Calculated properties

According to HSE, Al2GaZr (space group I4/mmm) has a mean atomic volume of 17.5 Å³/atom.
At the GFN1-xTB (tight binding) level, rock-salt TiN (space group Fm-3m) shows a mean atomic volume of 9.2 Å³/atom. Experimentally, it has a volume of 9.51 Å³/atom (diffraction).
At the GGA-PBEsol level, Sr2AgO2Br (space group R-3m) shows a mean atomic volume of 22.5 Å³/atom.
At the HSE level, CdZn2STe2 (space group I-4m2) shows a mean atomic volume of 27.6 Å³/atom.
According to rVV10, Ge2SSeTe2 (space group P3m1) has a mean atomic volume of 25.7 Å³/atom.
At the r²SCAN level, Cd4TeSe3 (space group P-43m) shows a mean atomic volume of 30.4 Å³/atom.
According to PET-OMat-S (machine-learned potential), AuPt5 (space group P4/mmm) has a mean atomic volume of 16.0 Å³/atom.
According to MACE-MPA-0 (machine-learned potential), SnCa2Ba3S6 (space group C2) has a mean atomic volume of 29.3 Å³/atom.
At the r²SCAN level, YNiSb (space group F-43m) shows a mean atomic volume of 21.1 Å³/atom. Measurements on YNiSb (F-43m) find a volume of 20.96 Å³/atom (diffraction).
According to PET-MAD-S 1.6 (machine-learned potential), PtCaF (space group R-3m) has a mean atomic volume of 19.0 Å³/atom.
According to HSE, CaY2SnO6 (space group R3) has a mean atomic volume of 13.8 Å³/atom.
According to r²SCAN, PtPd2K2Te4 (space group C2/m) has a mean atomic volume of 31.1 Å³/atom.
At the TM level, Mg3NSb (space group Pm-3m) (at 15 GPa) shows a mean atomic volume of 14.2 Å³/atom.
At the HSE level, V4Ta3Hf5 (space group I4mm) shows a mean atomic volume of 18.4 Å³/atom.
At the HSE level, In3Hg2Na3Te8 (space group P-4) shows a mean atomic volume of 37.6 Å³/atom.
At the r²SCAN level, Si3C (space group P3m1) shows a mean atomic volume of 14.7 Å³/atom.